Compound  Space group  Case  Method  Remark  Result  measured
Sn3TiS4Se4  Cm  -  r2SCAN meta-GGA  -  CBM effective mass 0.49 m0  -
ordered GaP0.4As0.6  R3m  -4.5% equibiaxial strain in (0001)  PET-OMAD-S (machine-learned potential)  -  mean atomic volume 20.2 Å³ per atom  -
CuHgO  Cmme  in the InCuO lattice  WC  -  D(E) averaged from about 0.2 eV below to about 0.2 eV above E_F 0.387 states/eV per atom  -
In2GaAlN4  Cm  -  DFT-LDA  doubtful: it includes the strain energy of another functional's geometry  formation energy -0.77 eV per atom  -
Ga2Rh3La  P6/mmm  +2% equibiaxial strain in (0001)  DFT (PBEsol)  doubtful: the k-mesh, or the interpolation on it, may be too coarse  D(E) averaged from about 0.2 eV below to about 0.2 eV above E_F 0.547 states/eV per atom  -
ordered TiSe0.5Te1.5  P3m1  -  PBE+D3(BJ)  -  density of states at the Fermi level 0.405 states/eV per atom; isotropic shear modulus μ (Hill approximation) 13.02 GPa; E_Hill 35.03 GPa; second-order elastic constant C11 70.72 GPa; second-order elastic constant C12 34.96 GPa; second-order elastic constant C13 23.23 GPa  -
GeBi2S2Te2  I-4m2  at 2 GPa  r2SCAN meta-GGA  -  volumetric change -3.705 %  -
SbFeO3  R3c  -  r²SCAN+rVV10  not the ground state; doubtful: it includes the strain energy of another functional's geometry  formation energy -1.49 eV per atom  -
BaSrTi2O6 (BST50)  Amm2  in the BaSrZr2O6 lattice  PBE+U  -  calculated bandgap energy 2.75 eV  Ba0.5Sr0.5TiO3 (alloy, Pm-3m): optical gap 3.2 eV (film, spin-coated at 8000 rpm on Si, annealed at 850 C, Tauc plot from reflectance)
Sn6Ni16Hf6Ge  Fm-3m  -  DFT (PBE)  -  formation energy -0.38 eV per atom  -
SnZn2GeO6  R3  -  r2SCAN meta-GGA  -  CBM effective mass 0.23 m0  -
AlGaSbAs  Cm  -  PBEsol+D3(BJ)  -  calculated bandgap energy 0.00 eV  -
SnHfS2Se2  P3m1  -1.5% [11-20] uniaxial strain  mBJ  -  calculated minimum direct energy gap 1.959 eV  -
Cr2NbHf2N5  R3m  -3% equibiaxial strain in (0001)  DFT-LDA  -  largest local spin magnetic moment μ_spin 1.829 Bohr magnetons; average in-plane stress (σ_xx + σ_yy)/2 (tensile > 0) -15.52 GPa  -
SnHfO4  Cmmm  -  CHGNet 0.3.0 (machine-learned potential)  -  mean atomic volume 12.7 Å³ per atom  -
NbZrN2  P-6  -  DFT (PBEsol)  -  mean atomic volume 11.9 Å³ per atom  -
ordered Ta0.125Nb0.875C  P2/m  -  PET-OMat-S (machine-learned potential)  -  mean atomic volume 11.4 Å³ per atom  -
Zn2HgCdS4  P3m1  -  r2SCAN meta-GGA  -  CBM effective mass 0.13 m0  -
ordered Mo0.25W0.75S2  Imm2  -  PBE+D3(BJ)  -  mean atomic volume 17.4 Å³ per atom  -
NaCs5Se3  P-62m  -  vdW-DF-cx  -  mean atomic volume 41.8 Å³ per atom  -
delafossite AgAlO2  R-3m  -  PBEsol+U+D3  -  mean atomic volume 10.9 Å³ per atom  AgAlO2 (P63/mmc): volume 11.09 Å³/atom (diffraction)
AlScAs2  P4/mmm  -  DFT-LDA  -  Fermi-surface average of v_F 6.045 10⁵ m/s; isotropic shear modulus μ (Hill approximation) 48.34 GPa; E_Hill 123.1 GPa; second-order elastic constant C11 166.3 GPa; second-order elastic constant C12 72.97 GPa; second-order elastic constant C13 40.23 GPa  -
La2RuAlO6  R-3  -1.5% uniaxial strain along [0001]  DFT (PBEsol)  -  net spin moment 0.10 μ_B/atom  -
Pd3FeB2  Fmm2  -  SevenNet-l3i5 (machine-learned potential)  not the ground state; without LO-TO splitting  highest optical phonon frequency at Γ 399 cm⁻¹  -
vacancy-ordered double perovskite cesium hexabromostannate  Fm-3m  -  DFT-LDA  -  lowest optical-branch frequency at the BZ center (negative for an imaginary mode) 36.38 cm⁻¹  -
ordered In0.25Ga0.75Te  P3m1  -  r²SCAN+D3(BJ)  -  calculated minimum direct energy gap 0.654 eV  -
NaCl-type yttrium arsenide  -  under uniaxial strain of -2.25% in the [001] direction, other dimensions fixed  DFT (PBEsol)  -  ⟨d_NN⟩ 2.808 Å; shortest As nearest-neighbour distance 2.808 Å; longest As–X distance (X = first-shell neighbor) 2.873 Å  -
GaAlO3  Cm  +2% biaxial strain in the (001) plane  r2SCAN meta-GGA  -  calculated minimum direct energy gap 3.774 eV  GaAlO3 (alloy, R-3c): band gap 6.45 eV (film, XPS energy-loss onset)
Pb7S2Se5  C2/m  -  DFT-LDA  doubtful: it includes the strain energy of another functional's geometry  formation energy -0.55 eV per atom  -
ordered Sn0.2Si0.8C  P3m1  -  PET-OMat-S (machine-learned potential)  -  second-order elastic constant C44 130.1 GPa; ν_H 0.172; theoretical Vickers hardness (H_v, empirical model) 22.70 GPa; polycrystalline longitudinal elastic wave velocity v_l 9.543 km/s; S-wave velocity of the polycrystalline material 6.006 km/s; Debye temperature from elastic constants 869.5 K  -
CoPtNi  I4mm  -  DFT (PBE)  -  D(E) averaged from about 0.2 eV below to about 0.2 eV above E_F 1.167 states/eV per atom; Fermi-surface average of v_F 3.062 10⁵ m/s; spin polarisation in the vicinity of the Fermi level -67.25 %; largest local spin magnetic moment μ_spin 1.856 Bohr magnetons; direction-averaged Drude plasma frequency 6.245 eV; intraband plasma frequency ω_p (E ∥ ab) 6.691 eV  -
ordered Sn0.5Si0.5O2  Cmmm  -1.5% equibiaxial strain in (100)  MACE-MPA-0 (machine-learned potential)  without LO-TO splitting  highest optical phonon frequency at Γ 854 cm⁻¹  -